DFT results

Within DFT (r2SCAN), BiMoO$_4$ (bismuth molybdenum oxide) (space group #63) is found to have a volume of 13.5 Å^3/atom. Within hybrid DFT (HSE06), V5S8 (space group C2/m) is found to have a calculated E$_g$ (direct) of 1.10 eV. Within r2SCAN+rVV10, a (112̄0) slab of TaCsTe₃ (space group P6₃/mmc) is found to have a work function of 4.64 eV. Ca$_2$GaN (calcium gallium nitride) (space group #63) was studied in DFT (r2SCAN), where its formation energy from the elements equals -0.77 eV atom⁻¹. Li$_3$SbSe$_4$ (space group #121) was studied in DFT (r2SCAN), where its bulk modulus K equals 27 GPa. Within DFT (r2SCAN), a (131) slab of V$_2$Cr$_2$C$_3$ (vanadium chromium carbide) (space group #63) is found to have an E$_{surf}$ of 2.18 J m⁻². Within r2SCAN+U, perovskite TlCrO$_3$ is found to have a net spin moment of 0.00 Bohr magnetons per atom. A (100) slab of Ca$_6$VO$_8$ (calcium vanadium oxide) (space group #225) was studied in DFT (r2SCAN), where its E$_{surf}$ equals 0.71 J m⁻². Within DFT (r2SCAN), the (210) surface of beta-ZnP2 (space group P21/c) is found to have an E$_{surf}$ of 0.70 J m⁻². Within hybrid DFT (HSE06), cobalt trifluoride (space group #167) is found to have a net spin moment of 0.00 Bohr magnetons per atom. Within DFT (r2SCAN), the Nb-Fe-Al compound Nb$_3$Fe$_8$Al (space group #156) is found to have a bulk modulus K of 165 GPa. Within DFT (r2SCAN), the Ca-Cu-Bi compound CaCuBi (space group #216) is found to have a bulk modulus K of 54 GPa. theta-alumina was studied in DFT (r2SCAN), where its formation energy from the elements equals -3.29 eV atom⁻¹. Measurements on Al2O3 (phase not stated) find a formation enthalpy of -1676 kJ/mol (298.15 K). Within DFT (r2SCAN), a (110) slab of NaScSi$_2$O$_6$ (space group #15) is found to have a VBM depth below vacuum of 7.21 eV. Within DFT (r2SCAN), a (11$\bar{2}$2) slab of Ta-Au compound TaAu$_2$ (space group #191) is found to have an E$_{surf}$ of 1.73 J m⁻². Within DFT (r2SCAN), rock-salt SnSe (space group Fm-3m) is found to have a bulk modulus K of 53 GPa. Measurements on SnSe (GeS-type orthorhombic (Phase I), Pnma) find a bulk modulus of 39.8 GPa (powder, 300 K, EOS fit to synchrotron XRD P-V data).